At the r²SCAN level, EuCd2As2 (P-3m1) shows a compression modulus of 54 GPa. In the lab, it shows a bulk modulus of 60 GPa (powder, room-temperature synchrotron XRD in neon to 34.6 GPa).
At the r²SCAN level, Ni3US4 (Pm-3n) shows a G-modulus of 57 GPa and a Young modulus of 144 GPa.
According to r²SCAN, La2MnCrO6 (P-1) has a mass density of 6.68 g cm⁻³, a signed distance to the hull of all other phases (positive above) of 22 meV/atom and a cohesion energy of 6.24 eV/atom.
At the HSE level, UON (P42/mmc) shows a calculated minimum vertical gap between the valence and conduction bands of 1.65 eV.
According to r²SCAN, CuFeSe2 (Pna21) has a calculated minimum vertical gap between the valence and conduction bands of 0.52 eV.
At the r2SCAN+U level, NbSbO4 (Pnc2) shows a V/N of 14 A^3/atom. Measurements on NbSbO4 (Pna21) find a volume of 13.47 Å³/atom (diffraction).
According to HSE, Al2VO4(PO4) (C2) has a calculated energy gap of 5.4 eV.
At the r2SCAN+rVV10 level, Cs2Zn(SeO3)2 (R-3m) shows a net magnetic moment μ of 0.0 μB/atom.
At the r²SCAN level, SrHgAsF (P4/nmm) shows a mass density of 7.47 g cm⁻³, a signed distance to the hull of all other phases (positive above) of 72 meV/atom and a cohesion energy of 3.37 eV/atom.
At the GGA-PBEsol level, Ce3Mn2N6 (I4/mmm) shows a f → unoccupied band transition energy within Hubbard-I of 0.8 eV.
According to r²SCAN, Ac2Fe2O3Se2 (I4/mmm) has an enthalpy of formation of -2.3 eV/atom.
At the r²SCAN level, huntite-type LuAl3(BO3)4 shows a mass density of 4.58 g cm⁻³, a signed distance to the hull of all other phases (positive above) of -13 meV/atom and a cohesion energy of 6.77 eV/atom.